Simulation summary

## YScGa₄ (space group Immm, orthorhombic)
DFT (r2SCAN) results
volume: 19.7 Å³/atom

## Mg₂Rh₅AlSi₂ (space group P4/mbm, tetragonal)
DFT (r2SCAN) results
colour CIELAB (L*): 76
colour CIELAB (a*): 1
colour CIELAB (b*): 8
colour CIELAB (C*): 8

## LaAuO (space group R-3m, rhombohedral)
DFT (r2SCAN) results
energy of formation: -2.33 eV/atom

## Mn₄(PO₄)₃ (space group P-1, triclinic)
hybrid DFT (HSE06) results
sizes of the largest moments within atomic spheres (Mn): 4.15 μB

## TlFeW2O8 (space group P-3m1)
r²SCAN+U results
sizes of spin moments (with spin-orbit coupling, Fe): 4.07 μB

## Zr₄Ga₂Al₉Si (space group Pmmm, orthorhombic)
DFT (r2SCAN) results
colour CIELAB (L*): 81
colour CIELAB (a*): -1
colour CIELAB (b*): 2
colour CIELAB (C*): 2

## LiHfSnS4 (space group Imma)
DFT (r2SCAN) results
states at the Fermi level: 0.25 per eV per atom

## AgGeTe₄ (space group P2₁/m, monoclinic)
r²SCAN+rVV10 results
band centre from the Fermi level (filled shells, Te 5s): -11.26 eV
electrons per atom (filled shells, Te 5p): 4.1
band centre from the Fermi level (filled shells, Te 5p): -2.90 eV

## BaAg2SnS4 (space group I222)
hybrid DFT (HSE06) results
computed band gap: 1.39 eV
measured: band gap 1.77 eV (powder, UV-Vis-NIR diffuse reflectance)

## Pt₆Zn₅In (space group Immm, orthorhombic)
DFT (r2SCAN) results
remark: metallic, and in good metals electrons carry most of the heat
bulk over shear modulus: 2.72
longitudinal sound speed: 4.32 km/s
transverse sound speed: 2.15 km/s
mean sound speed: 2.41 km/s
Debye temperature: 292 K
minimum lattice thermal conductivity: 0.80 W/(m K)

## NiRh (space group C2, monoclinic)
DFT (r2SCAN) results
nearest neighbours (Ni–Rh): 2.54 Å

## Ag₅ZnGa₆ (space group C2/m, monoclinic)
DFT (r2SCAN) results
interband ε2 (3 eV): 7.6
interband ε2 (5 eV): 3.8

## C₁₅H₁₃FO₂ (space group P-1, triclinic)
r²SCAN+rVV10 shifted to the HSE06 gap results
refractive index at 589 nm (at 51° from c): 1.61
refractive index at 589 nm (at 28° from b): 1.88
refractive index at 589 nm (at 41° from a): 1.93

## Ca₂LaRu (space group Pnma, orthorhombic)
DFT (r2SCAN) results
nearest neighbours (La–Ru): 2.37 Å
nearest neighbours (Ca–Ru): 3.18 Å

## Sc₄Bi₂O (space group I4/mmm, tetragonal)
DFT (r2SCAN) results
electrons per atom (filled shells, Sc 3d): 1.9
band centre from the Fermi level (filled shells, Sc 3d): -2.09 eV
electrons per atom (filled shells, Bi 6s): 1.6
band centre from the Fermi level (filled shells, Bi 6s): -11.87 eV
electrons per atom (filled shells, Bi 6p): 4.0
band centre from the Fermi level (filled shells, Bi 6p): -3.44 eV

## BaNiAuSn₂ (space group P4/nmm, tetragonal)
DFT (r2SCAN) results
electrons per atom (filled shells, Ba 5p): 6.0
band centre from the Fermi level (filled shells, Ba 5p): -13.30 eV
electrons per atom (filled shells, Ni 3d): 9.0
band centre from the Fermi level (filled shells, Ni 3d): -1.61 eV
electrons per atom (filled shells, Au 5d): 9.7
band centre from the Fermi level (filled shells, Au 5d): -4.59 eV

## AgIn₁₇Ga₁₁ (space group Cm, monoclinic)
DFT (r2SCAN) results
energy of formation: 0.05 eV/atom

## Ti₃GaB₄ (space group Pmmm, orthorhombic)
DFT (r2SCAN) results
field gradient Vzz (Ga): 2.05 ×10²¹ V/m²
field gradient's asymmetry (Ga): 0.00
quadrupole coupling size (Ga): 8.48 MHz
highest NQR line (Ga): 4.24 MHz

## RbAuH₂ (space group I4/mcm, tetragonal)
DFT (r2SCAN) results
mean Bader basin volume (Rb): 27.0 Å³
mean Bader basin volume (Au): 33.2 Å³
mean Bader basin volume (H): 9.0 Å³

## Cs₂NaInP₂ (space group Ibam, orthorhombic)
r²SCAN+rVV10 results
mean Bader basin volume (Cs): 38.8 Å³
mean Bader basin volume (Na): 9.8 Å³
mean Bader basin volume (In): 20.4 Å³
mean Bader basin volume (P): 38.0 Å³

## ordered Sr₀.₅Ca₀.₅SnS₂ (space group P2/m, monoclinic)
r²SCAN+rVV10 results
electrons per atom (filled shells, Sn 5s): 1.9
band centre from the valence band top (filled shells, Sn 5s): -5.51 eV
electrons per atom (filled shells, Sn 5p): 1.6
electrons per atom (filled shells, S 3p): 5.0
band centre from the valence band top (filled shells, S 3p): -2.88 eV

## Ta₃Ru₄Zn (space group Pmmm, orthorhombic)
DFT (r2SCAN) results
absorption of a small sphere in water (400 to 700 nm): 7.1 μm²/μm³
absorption of a small sphere in water (700 to 1350 nm): 3.8 μm²/μm³

## La₂Pt₄GaP₃ (space group P-4m2, tetragonal)
DFT (r2SCAN) results
interband ε2 (0.5 eV): 58
interband ε2 (0.75 eV): 29
interband ε2 (1 eV): 19
interband ε2 (1.25 eV): 12
interband ε2 (1.5 eV): 11
interband ε2 (2 eV): 16

## C₁₃H₁₀F₃N₃O₂ (space group P-1, triclinic)
r²SCAN + SOC results
valence spin splitting: 0.00 meV
valence spin splitting coefficient α: 0.00 eV Å
conduction spin splitting: 0.00 meV
conduction spin splitting coefficient α: 0.00 eV Å